Calculations on ReSTe (space group P63mc, no. 186) with PBE+D3(BJ) yield a volume per atom of 19.7 Å³ per atom. In experiments on ReSTe (F-43m), the volume is 21.11 Å³/atom (296 K, diffraction).
Calculations on trigonal Se (space group P3121) (+2% uniaxial strain along [11-20], other dimensions held) with PBE+D3(BJ) (remark: doubtful: it relaxed to a cell whose proportions differ from the given one's by over 8%) yield a direction-averaged hole mass m_h (harmonic mean) of 0.238 mₑ, an E_strain of 0.859 meV/atom and a σ (uniaxial, tension positive) of 0.624 GPa. When unstrained Se (trigonal, P3121) is measured, the hole mass is 1.4 m_e (density-of-states).
With SCAN, we obtain for Ge3Mo2Si5V2 (space group Amm2, no. 38) (remark: doubtful: it includes the strain energy of another functional's geometry) a ΔE_f of -0.30 eV per atom.
Calculations on AsGaIn4P4 (space group Cm, no. 8) (+2% (001) biaxial strain, out-of-plane dimension fixed) with GGA-PBEsol (remark: doubtful: the gap is so narrow that the bands may be inverted) yield a direction-averaged hole mass m_h (harmonic mean) of 0.062 mₑ.
With PET-OMAD-S (machine-learned potential), we obtain for MnP-type platinum monogermanide (-1% axial strain in the [010] direction) a volume per atom of 16.1 Å³ per atom. As measured, unstrained PtGe (Pnma) has a volume of 16.14 Å³/atom (diffraction).
Calculations on CdClPSn (space group P3m1, no. 156) with DFT-LDA yield a mean density of states in a window of roughly ±0.2 eV centred on E_F of 0.193 states/eV per atom.
With vdW-DF, we obtain for O6SnSr2Zr (space group Amm2, no. 38) (remark: doubtful) a direction-averaged hole mass m_h (harmonic mean) of 1.465 mₑ.
Calculations on germanium monosulfide (space group R3m, no. 160) with GGA-PBEsol yield a volume per atom of 19.2 Å³ per atom. In the lab, GeS (Pnma) shows a volume of 20.48 Å³/atom (diffraction).